First-principles data

We ran PET-OMAD-S (machine-learned potential) on Zn3S2Te (P3m1) and found that its mean atomic volume is 22 Å^3/atom. We ran rev-vdW-DF2 on AlBN2 (P3m1) and found that its mean atomic volume is 8 Å^3/atom. When InGa2P2As (Imm2) (-1.2% uniaxial deformation along [100]) is calculated with GFN1-xTB (tight binding), the mean atomic volume is 24 Å^3/atom. When TlYS2 (R-3m) is calculated with PBE, the mean atomic volume is 27 Å^3/atom. When Sr2NbTiO6 (P4/mmm) (-1% uniaxial deformation along [001]) is calculated with PET-OMAD-S (machine-learned potential), the mean atomic volume is 12 Å^3/atom. When TiSi2C3 (P3m1) (P = 5 GPa) is calculated with PBEsol, the mean atomic volume is 10 Å^3/atom. When lanthanum niobate (P-4m2) is calculated with MACE-MPA-0 (machine-learned potential), the mean atomic volume is 13 Å^3/atom. When LaNbO4 (C2/c) is measured, the volume is 13.85 Å³/atom (diffraction). When NiCu (C2/m) is calculated with r²SCAN, the mean atomic volume is 11 Å^3/atom. We ran PBE on EuMnO2 (R-3m) (remark: not the ground state) and found that its mean atomic volume is 14 Å^3/atom. We ran PBEsol on NbSi4C3Ge2 (P3m1) and found that its mean atomic volume is 14 Å^3/atom. When VReSTe3 (P3m1) (at 1 GPa) is calculated with PBE+D3(BJ), the mean atomic volume is 21 Å^3/atom. When Ag2CuAl (P3m1) (+1.6% uniaxial deformation along [11-20]) is calculated with EAM (force field), the mean atomic volume is 16 Å^3/atom. When ZnCNi3 (Pm-3m) is calculated with PBEsol, the mean atomic volume is 10 Å^3/atom. We ran PBEsol on ordered Mg0.5Zn0.5O (C2/m) (-1% uniaxial deformation along [001]) and found that its mean atomic volume is 10 Å^3/atom. When BAl3Sb4 (Pmm2) (P = 1.5 GPa) is calculated with CHGNet 0.3.0 (machine-learned potential), the mean atomic volume is 25 Å^3/atom. When In5AlN6 (Cm) (at 7.5 GPa) is calculated with GFN1-xTB (tight binding), the mean atomic volume is 15 Å^3/atom.